Zr2CoNi (space group P21/m)
functional: r²SCAN
remark: without LO-TO splitting
ω_max(Γ): 220 cm-1

In3Al2NAs4 (space group R3m)
functional: PET-OMAD-S (machine-learned potential)
remark: without LO-TO splitting
ω_max(Γ): 686 cm-1

Mg2GeSe4 (space group Fd-3m), at 1.5 GPa
functional: PBEsol
remark: without LO-TO splitting
ω_max(Γ): 319 cm-1

KLuTe2 (space group R-3m)
functional: AM05
remark: without LO-TO splitting
ω_max(Γ): 150 cm-1

YNb2Ge2 (space group I4/mmm)
functional: HSE12s
remark: without LO-TO splitting
ω_max(Γ): 284 cm-1

MgSrCu2 (space group P63/mmc)
functional: PET-OMat-S (machine-learned potential)
remark: without LO-TO splitting
ω_max(Γ): 291 cm-1

La3SbBiAs (space group C2/c), at a pressure of 2 GPa
functional: PBEsol
remark: without LO-TO splitting
ω_max(Γ): 157 cm-1

TiNbRu2 (space group Fm-3m)
functional: PET-OMAD-S (machine-learned potential)
remark: without LO-TO splitting
ω_max(Γ): 238 cm-1

Rb2PtSe2 (space group Immm), under biaxial strain of +3.6% in the (100) plane
functional: HSE06
remark: without LO-TO splitting
ω_max(Γ): 216 cm-1

MgCu2In2S5 (space group Cm), under biaxial strain of +1.5% in the (010) plane
functional: PBEsol
remark: without LO-TO splitting
ω_max(Γ): 364 cm-1

CdIn2Te4 (space group I-42m)
functional: r²SCAN
remark: without LO-TO splitting
ω_max(Γ): 177 cm-1
experiment: highest zone-centre phonon = 169 cm⁻¹ (infrared reflectivity)

LaYO3 (space group P3m1), under biaxial strain of -1.5% in the (0001) plane
functional: r²SCAN
remark: without LO-TO splitting
ω_max(Γ): 492 cm-1

Ta5Rh (space group P4/mmm)
functional: PBEsol
remark: without LO-TO splitting
ω_max(Γ): 187 cm-1

RbZnP (space group P63/mmc)
functional: PET-OMat-S+D3(BJ) (machine-learned potential)
remark: without LO-TO splitting
ω_max(Γ): 315 cm-1

HfTeCl2 (space group R3m)
functional: PBEsol+D3(BJ)+SOC
remark: without LO-TO splitting
ω_max(Γ): 350 cm-1

Ar (space group Pm-3n)
functional: rVV10
remark: without LO-TO splitting
ω_max(Γ): 123 cm-1

NaLiTa2S4 (space group P-3m1), under biaxial strain of -1% in the (0001) plane
functional: r²SCAN
remark: without LO-TO splitting
ω_max(Γ): 434 cm-1

GaAlN2 (space group I-42d), under biaxial strain of -0.75% in the (001) plane
functional: PBEsol
remark: without LO-TO splitting
ω_max(Γ): 720 cm-1

W3VCN (space group Imm2), under biaxial strain of +3% in the (010) plane
functional: r²SCAN
remark: without LO-TO splitting
ω_max(Γ): 667 cm-1

Ca2SSe (space group R-3m)
functional: r²SCAN
remark: without LO-TO splitting
ω_max(Γ): 268 cm-1

Y2Ir2Cu (space group Immm), under uniaxial strain of -4.5% in the [010] direction
functional: PBEsol
remark: without LO-TO splitting
ω_max(Γ): 225 cm-1

AlB2N3 (space group I-4m2), at a pressure of 12 GPa
functional: r²SCAN
remark: without LO-TO splitting
ω_max(Γ): 1164 cm-1

Ca2PdNiZn (space group Imm2), +3% biaxial strain in the (001) plane
functional: PET-OMat-S (machine-learned potential)
remark: without LO-TO splitting
ω_max(Γ): 193 cm-1

Sr2SSe (space group P4/mmm)
functional: r²SCAN
remark: without LO-TO splitting
ω_max(Γ): 184 cm-1